Computed values

formula	space group	case	method	calculated band gap [eV]	measured
GeBiSbTe4	Cm, no. 8	-	HSE06 hybrid DFT	0.53	GeBiSbTe4 (trigonal, R-3m): band gap 0.2 eV
SrTiN2O8	C2/c, no. 15	-	HSE06 hybrid DFT	3.76	-
Zn2SeS	Pmc2_1, no. 26	-	HSE06 hybrid DFT	2.78	-
MnAs2O6	P-31m, no. 162	spin spiral with a rotation angle of 120°	HSE06 hybrid DFT	3.15	-
HfRe2S3Se2Te	Cm	-	HSE06 hybrid DFT	0.78	-
Ag5Au3	P2/m	-	DFT-LDA	0.00	-
Al4B3Sb3As4	R3m, no. 160	-	revPBE0	0.49	-
HP3-SiS2	-	-	WC	3.15	-
Ir3Pt2Al5	P4/mmm, no. 123	biaxial ε∥ = -2%, (001) plane	HSE06 hybrid DFT	0.00	-
CuPN2	I-42d	+1.6% biaxial strain in the (100) plane, other dimensions held	DFT-LDA	1.91	-
Ge4Se3Te	Pm	+1.6% uniaxial strain along [010], other dimensions held	r2SCAN+rVV10	0.93	-
HfIrSi5	P4/mmm	-	HSE06 hybrid DFT	0.00	-
W2Ga3	P-1	-	r2SCAN-L	0.00	-
ZrAgGa	P6_3/mmc, no. 194	in the unit cell of ZrCuGa	optB88-vdW	0.00	-
Ag3PS4	P-43m, no. 215	-	HSE06 hybrid DFT	1.11	Ag3PS4 (Pmn21): band gap 2.43 eV (powder, diffuse reflectance)
CdZn5Se4Te2	P31m, no. 157	biaxial ε∥ = +1.6%, (0001) plane	vdW-DF3-opt2	0.67	-
NiAs-type BaO	P63/mmc	-2% biaxial strain in the (10-10) plane	HSE06 hybrid DFT	3.80	unstrained BaO (Fm-3m): band gap 3.95 eV
Ba2SrTi3O9	Pm, no. 6	-	HSE06 hybrid DFT	3.43	-
FePSe	P2_1/c, no. 14	+1.5% [001] uniaxial strain	rSCAN	0.40	-
Nb4Mn4Ni4Zn3Ga	P-43m, no. 215	-	HISS	0.00	-
Br	Cmce, no. 64	-	HSE06+D3	2.93	-
W2CrSe4Te2	P3m1, no. 156	at a pressure of 6 GPa	r2SCAN meta-GGA	0.71	-
TiSnTaS6	R3, no. 146	biaxial ε∥ = +0.8%, (0001) plane	r2SCAN meta-GGA	0.00	-
SrIr2In9	P6/mmm	+1.2% biaxial strain in the (11-20) plane	SG4	0.00	-